compound, space group, case, theory, remark, result, measured
VOBr, -, "two-dimensional structure, isotropic in-plane strain of +2%", DFT-PBEsol, -, DOS within ~0.2 eV of E_F 0.788 states/eV per atom; electron spin polarization in an energy window around E_F 98.49 %; highest spin magnetic moment among all atomic sites 1.502 Bohr magnetons; elastic strain energy 8.465 meV/atom; average in-plane stress (tensile positive) 3.119 N/m, -
MgSc2S4, Fd-3m, started as I-42d, DFT-r2SCAN, -, calculated band gap 1.99 eV, "band gap = 3.0 eV (powder, 300 K, optical)"
ordered Si0.5Ge0.5O2, "P21, #4", "biaxial ε_∥ = +3%, (001) plane", DFT-PBE, -, unit-cell edge length a 5.192 Å; b-axis length 8.792 Å; unit cell dimension c 5.138 Å; calculated density 2.702 g/cm^3; mean nearest-neighbour distance 1.649 Å; minimum distance from Si to its nearest neighbors 1.618 Å, -
Sr2MnGaF9, "P21, #4", -, DFT-r2SCAN, -, highest spin magnetic moment among all atomic sites 4.590 Bohr magnetons, -
H2CdO2, P-3m1, -1% biaxial strain in the (0001) plane, MACE-MPA-0+D3(BJ) (machine-learned potential), -, elastic strain energy 0.902 meV/atom; direction-averaged in-plane stress σ_ip (positive for tension) -1.434 GPa, -
face-centered cubic Ta, -, -, DFT (LDA), -, DOS within ~0.2 eV of E_F 1.196 states/eV per atom; Fermi-surface average of v_F 5.856 10⁵ m/s, -
BiSbTe3, -, "two-dimensional structure, isotropic in-plane strain of +4.5%", DFT (LDA), -, elastic strain energy 27.92 meV/atom; average in-plane stress (tensile positive) 2.916 N/m, -
Sc3InN4, P4/mmm, +2% uniaxial strain along [100], PBE0, -, calculated lowest direct band-gap energy E_dir 1.980 eV, -
PdCd, "P-6m2, #187", fixed AgCd cell, revPBE, -, single-crystal elastic constant C13 38.30 GPa; single-crystal elastic constant C33 94.93 GPa; single-crystal elastic constant C44 17.91 GPa; polycrystalline Poisson's ratio ν (Hill average) 0.341; polycrystalline longitudinal sound velocity 2.937 km s⁻¹; transverse elastic wave velocity in the polycrystal 1.444 km s⁻¹, -
spinel CuCr2Se4, -, -, HSE03, -, highest spin magnetic moment among all atomic sites 2.866 Bohr magnetons, "ordered moment = 2.81 μB (for Cr, neutron diffraction)"
In3GaAlSb5, "Cm, #8", uniaxially strained by +1.5% along [100], PET-MAD-S 1.6+D3(BJ) (machine-learned potential), -, volume per atom 32.2 A^3/atom, -
LaYAl2O6, R32, -, LAK, -, volume per atom 10.8 A^3/atom, -
GeSiN2O, "P21, #4", "biaxial ε_∥ = +2%, (100) plane", MACE-MPA-0 (machine-learned potential), -, volume per atom 13.6 A^3/atom, -
CuPt-ordered Ga0.5Al0.5As, -, uniaxially strained by -2.25% along [0001], DFT (LDA), -, lowest zone-center optical phonon frequency (negative if imaginary) 60.45 1/cm, -
CoPt3Si4, Pm, -, PET-OMat-S (machine-learned potential), -, incompressibility 181 GPa, -
LiAuS2, "P-1, #2", "P-1 ordered phase, 46% dissimilar pairs", DFT-PBE, -, E − E(C2/c ordering) 63.83 meV/atom, -
Mn, "Fmmm, #69", -, DFT-PBE, -, DOS within ~0.4 eV of E_F 1.635 states/eV per atom; highest spin magnetic moment among all atomic sites 1.388 Bohr magnetons, "Mn (γ): ordered moment = 2.3 μB (for Mn, antiferromagnetic state)"
NbTi2Ni2Si3, "Pm, #6", -, vdW-DF, -, DOS within ~0.2 eV of E_F 0.904 states/eV per atom, -
In3BP4, P-43m, -, DFT-PBEsol, -, incompressibility 82 GPa, -
ordered W0.25Mo0.75O3, "Pm, #6", "biaxial ε_∥ = +3%, (001) plane", rev-vdW-DF2, -, unit-cell edge length a 3.985 Å; b-axis length 3.833 Å; unit cell dimension c 13.57 Å; calculated density 5.315 g/cm^3; mean nearest-neighbour distance 1.786 Å; minimum distance from Mo to its nearest neighbors 1.682 Å, -
TiNbCN, "R3m, #160", fixed CrNbCN cell, DFT-PBE, -, calculated band gap 0.00 eV, -
CoAl3, P4/mmm, +2.4% uniaxial strain along [100], DFT-PBE, without LO-TO splitting, maximum zone-center phonon frequency (no LO-TO splitting) 302 1/cm, -
rutile HfO2, "P42/mnm, #136", -, DFT-PBE, -, calculated band gap 3.86 eV, "HfO2 (monoclinic, P21/c): band gap = 5.7 eV"
ordered W0.5Mo0.5S2, "P-3m1, #164", "biaxial ε_∥ = -1%, (0001) plane", PBE+D3(BJ), -, ε_⊥ (normal to the (0001) plane) 0.342 %, -
Sn2Si3C4Ge, Cm, +3% biaxial strain in the (001) plane, DFT-PBEsol, "doubtful: the k-mesh, or the interpolation on it, may be too coarse", DOS within ~0.2 eV of E_F 0.102 states/eV per atom, -
Cr2AlO4, I41/amd, -, DFT-PBE, -, net magnetic moment μ 0.00 μ_B/atom, -
In2AlAsSb2, P3m1, -, DFT-PBEsol, -, calculated density 5.213 g/cm^3; mean nearest-neighbour distance 2.680 Å; unit-cell edge length a 4.411 Å; unit cell dimension c 10.87 Å; average of the 4 shortest interatomic distances from the In site 2.752 Å, -
PbSi3C4, "P3m1, #156", uniaxially strained by +0.75% along [11-20], DFT-PBE, -, volume per atom 12.4 A^3/atom, -
Pb3S2Se, "P-3m1, #164", "biaxial ε_∥ = +0.8%, (0001) plane", PET-MAD-S 1.6 (machine-learned potential), -, elastic strain energy 0.714 meV/atom; direction-averaged in-plane stress σ_ip (positive for tension) 0.518 GPa, -
CuInC2O6, "R-3, #148", -, DFT-PBEsol, doubtful: it includes the strain energy of another functional's geometry, ΔH_f -1.28 eV per atom, -
MgGeN2, "P3m1, #156", -, RPBE, -, incompressibility 111 GPa, -
TiPt2NiSi4, "Pm, #6", "biaxial ε_∥ = +0.8%, (010) plane", PET-OMat-S (machine-learned potential), -, volume per atom 14.8 A^3/atom, -